First-principles data

At the GAM level, silicon-III ((001)-plane biaxial strain: -2%) shows an atomic volume of 17.4 Å³/atom. As measured, unstrained Si (Ia-3) has a volume of 18.26 Å³/atom (diffraction).